DFT results

spinel cadmium indium sulfide by HSE06 hybrid DFT -> theoretical minimum direct band gap 2.35 eV, theoretical E_gap with SO coupling 2.22 eV [expt.: smallest direct gap = 2.5 eV (300 K, reflectivity), band gap = 2.2 eV (single crystal, 0 K, electrical measurements)]
CuZn3O3 [#36] by r2SCAN meta-GGA -> crystallographic density D_x 6.19 g cm⁻³, energy above the lowest-energy combination of other phases 54 meV atom⁻¹, E_coh per atom 3.75 eV/atom, DOS(E_F) 0.05 per eV per atom
Sc2Se3 [Fddd] by diffusion Monte Carlo on cohesion (with LDA's fixed nodes, against r2SCAN) -> change in cohesive energy on going from DFT to diffusion QMC -0.11 eV/atom
MnV3O6 [#1] by r2SCAN+U -> bulk modulus B_0 195 GPa
KBiRe2O6 [#31], (101) face by r2SCAN+rVV10 (remark: may be polar) -> surface formation energy 0.86 J/m²
LaMoN3 [#40] by r2SCAN meta-GGA -> average volume per atom 13.8 A^3/atom
Y2GeTe4 [#5] by r2SCAN+rVV10 -> magnetization M 0.00 μ_B/atom
Mo5Si2 [Pmm2] by r2SCAN meta-GGA -> average volume per atom 14.5 A^3/atom
Mn2Sc2Se5 [#139] by r2SCAN+rVV10 -> crystallographic density D_x 4.83 g cm⁻³, energy above the lowest-energy combination of other phases 248 meV atom⁻¹, E_coh per atom 4.47 eV/atom, DOS(E_F) 0.18 per eV per atom
Cu3Si [Pmmn], no spin by r2SCAN meta-GGA -> crystallographic density D_x 7.80 g cm⁻³, E_coh per atom 4.15 eV/atom, DOS(E_F) 0.244 per eV per atom
Na3Ni(AsO4)(CO3) [P21/m] by HSE06 hybrid DFT -> maximum local magnetic moment 1.72 μ_B, saturation magnetization 0.00 T, ferromagnetic stabilization energy relative to the lowest competing magnetic order -4 meV per magnetic atom
TiIr3O8 [#71] by r2SCAN meta-GGA -> crystallographic density D_x 9.81 g cm⁻³, E_coh per atom 5.57 eV/atom, DOS(E_F) 0.364 per eV per atom
Fe3Sb [P63/mmc] by r2SCAN meta-GGA -> elastic shear modulus 48 GPa, elastic modulus 126 GPa
Al2NbVTe6 [#2] by r2SCAN+rVV10 -> average volume per atom 29.8 A^3/atom
Ba3InBi3 [#63], no spin by r2SCAN meta-GGA -> crystallographic density D_x 6.33 g cm⁻³, E_coh per atom 3.17 eV/atom
MgPt7 [Fm-3m], (211) surface by r2SCAN meta-GGA -> surface formation energy 1.92 J/m²
ordered Sn0.75Si0.25 [#2], no spin by r2SCAN meta-GGA -> enthalpy of formation 0.06 eV/atom
cobalt monoboride [#62] by r2SCAN meta-GGA -> crystallographic density D_x 7.67 g cm⁻³, energy above the lowest-energy combination of other phases -128 meV atom⁻¹, E_coh per atom 5.75 eV/atom, DOS(E_F) 0.11 per eV per atom [expt.: density = 7.25 g/cm³ (orthorhombic)]
Ba3Sn4Ge2 [#62] by r2SCAN meta-GGA -> average volume per atom 35.4 A^3/atom
MgSiSb2 [I-42d], (116) surface by r2SCAN meta-GGA -> surface formation energy 0.58 J/m²
TiV5ZnGa [#65] by r2SCAN meta-GGA -> magnetization M 0.00 μ_B/atom
ordered Cs0.25K0.5Li0.25Ge0.5Si0.5 [#19], (001) face by r2SCAN meta-GGA -> surface formation energy 0.24 J/m²
CsH [Pm-3m] by r2SCAN+rVV10 -> average volume per atom 26.6 A^3/atom [expt.: CsH (Fm-3m): volume = 32.40 Å³/atom (diffraction)]
Y2MgS4 [I-4m2], (001) surface by r2SCAN+rVV10 -> ionisation energy 6.39 eV
TiRuO4 [#113] by r2SCAN+U (remark: not an altermagnet) -> spin polarisation of the current along its most favourable direction 0.00 %, maximum altermagnetic spin splitting 0.00 eV, mean altermagnetic band splitting 0.000 eV
In4AlN5 [P3m1] by r2SCAN meta-GGA -> average volume per atom 14.5 A^3/atom
MnSi2O5 [C2/c] by r2SCAN+U -> average volume per atom 9.7 A^3/atom
Mg3MnScN4 [#11] by r2SCAN meta-GGA -> enthalpy of formation -1.07 eV/atom
CaMgRh2O5 [#12] by r2SCAN meta-GGA -> enthalpy of formation -1.86 eV/atom
AlWO4 [#2] by r2SCAN meta-GGA -> crystallographic density D_x 7.75 g cm⁻³, energy above the lowest-energy combination of other phases 51 meV atom⁻¹, E_coh per atom 6.47 eV/atom [expt.: AlWO4 (C2/m): density = 7.69 g/cm³ (single crystal)]
Ti2GeO2 [#71] by r2SCAN meta-GGA -> average volume per atom 12.5 A^3/atom
CdInSnMoO6 [R3] by r2SCAN+U -> elastic shear modulus 71 GPa, elastic modulus 187 GPa